{"compound": "TiAg2BaSe4(001) surface", "space_group": "I222, No. 23", "system": "thickness t = 12.6 Å", "method": "PBEsol", "surface energy [J/m²]": 0.3}
{"compound": "MoTaN", "space_group": "P4/nmm, No. 129", "system": "P_N center, substitution level 1/8", "method": "LDA", "remark": "doubtful: it includes the strain energy of another functional's geometry", "substitution energy [eV]": 4.5}
{"compound": "CsCl-type RuHf", "method": "PBEsol", "volume [Å³ per atom]": 16, "measured": "volume 16.77 Å³/atom (diffraction)"}
{"compound": "B20 MnSi", "space_group": "P213", "system": "(001) surface, 6.7 Å film", "method": "PBEsol", "mean distance to the nearest neighbour [Å]": 2.324, "distance between the film's outermost nuclei [Å]": 5.265, "shortest distance between two atoms [Å]": 2.304}
{"compound": "AlGa2As3", "space_group": "Imm2, No. 44", "system": "Fe_Ga center, substitution level 1/10", "method": "PBE", "remark": "doubtful: the moment doesn't fit the electron count, so bands are partly filled on this k-mesh", "computed gap between filled and empty levels [eV]": 0.000}
{"compound": "TiO2", "space_group": "P6_222, No. 180", "method": "MACE-MPA-0 (machine-learned potential)", "formation energy [eV per atom]": -3.2, "measured": "TiO2 (phase not stated): formation enthalpy -944.7 kJ/mol (298 K)"}
{"compound": "CaSO4(110) surface", "space_group": "F-43m, No. 216", "system": "thickness t = 6.0 Å", "method": "PBEsol", "computed band gap [eV]": 5.4}
{"compound": "In2GaH9", "space_group": "P-3m1, No. 164", "method": "r2SCAN", "density of states within about 0.4 eV of the Fermi level [states/eV per atom]": 0.100}
{"compound": "VNbN2(11-20) surface", "space_group": "P3m1, No. 156", "system": "thickness t = 6.1 Å", "method": "PBEsol", "mean distance to the nearest neighbour [Å]": 1.885, "distance between the film's outermost nuclei [Å]": 4.858, "shortest distance between two atoms [Å]": 1.784}
{"compound": "Si3C2Ge", "space_group": "P3m1", "system": "Bi substituting for Ge, 1 in 4", "method": "PBEsol", "density of states within about 0.4 eV of the Fermi level [states/eV per atom]": 0.215}
{"compound": "Zr2CN", "space_group": "R-3m", "system": "(11-20) surface, 8.2 Å film", "method": "r2SCAN", "remark": "doubtful: it includes the strain energy of another functional's geometry", "surface energy [J/m²]": 3.2}
{"compound": "SnPbSeTe(11-20) surface", "space_group": "R3m, No. 160", "system": "thickness t = 6.6 Å", "method": "LDA", "electron affinity [eV]": 4.4}
{"compound": "MgCdZn2Sn2O8", "space_group": "C2/m", "method": "PBEsol", "formation energy [eV per atom]": -1.6}
{"compound": "w-BN", "space_group": "P6_3mc, No. 186", "system": "Hg_B center, substitution level 1/18", "method": "PBEsol", "lattice constant a [Å]": 2.603, "lattice constant c [Å]": 4.330, "mean distance from the doped site to its 4 nearest neighbours [Å]": 1.997, "change in volume per atom [%]": 7.977}
{"compound": "Mo2Nb", "space_group": "Fmmm, No. 69", "method": "PBEsol", "lattice constant a [Å]": 3.172, "lattice constant b [Å]": 4.518, "lattice constant c [Å]": 13.37, "density [g/cm³]": 9.870, "mean distance to the nearest neighbour [Å]": 2.702, "shortest distance between two atoms [Å]": 2.674}
{"compound": "AlSe", "space_group": "C2/m, No. 12", "system": "isolated sheet, 2-layer", "method": "r2SCAN+D3(BJ)", "ionization energy [eV]": 5.2}